DFT results

1. L10 iron palladium, collinear up-up-down state: LDA (VWN) total magnetic moment per atom 0.52 μB/atom; vs measured: Fe0.5Pd0.5 (alloy, Fm-3m): saturation moment per atom 1.586 μB
2. cubic Al4 Cu1 O8 Zn1 (F$\bar{4}$3m, cubic), under an applied pressure of 4 GPa: r2SCAN meta-GGA total magnetic moment per atom 0.07 μB/atom
3. RuCoNiCu2Al5 (Amm2): DFT (PBEsol) total magnetic moment per atom 0.01 μB/atom
4. CaRuO4 (I41/a): r2SCAN meta-GGA (remark: not the ground state) total magnetic moment per atom 0.33 μB/atom
5. monoclinic C$_{18}$H$_{19}$I$_2$FeN$_6$O$_3$S$_2$ (Cc, monoclinic): HSE06 hybrid DFT total magnetic moment per atom 0.10 μB/atom
6. orthorhombic C4 Fe3 Mn1 (Pmm2, orthorhombic), lattice fixed to that of MnFe$_3$B$_4$: r2SCAN meta-GGA (remark: doubtful: a control may not isolate what it is meant to, or may not be quite as described) total magnetic moment per atom 0.59 μB/atom
7. rhombohedral Ni3 Pd2 Pt1 (R$\bar{3}$m, rhombohedral): DFT-LDA total magnetic moment per atom 0.52 μB/atom
8. tetragonal Ag1 Cr1 Pd2 (P4/mmm, tetragonal), under an applied pressure of 16 GPa: DFT-LDA total magnetic moment per atom 0.82 μB/atom
9. GdScCu4 (Pmna): HSE06 hybrid DFT total magnetic moment per atom 1.26 μB/atom
10. tetragonal Fe3 Mn4 Ni1 (P$\bar{4}$m2, tetragonal): r2SCAN meta-GGA total magnetic moment per atom 2.41 μB/atom
11. trigonal Al2 C2 Fe1 V3 (P3m1, trigonal), +2% biaxial strain parallel to (0001): r2SCAN meta-GGA total magnetic moment per atom 0.23 μB/atom
12. tetragonal Co1 Pt6 Sn1 (P4/mmm, tetragonal): r2SCAN meta-GGA total magnetic moment per atom 0.47 μB/atom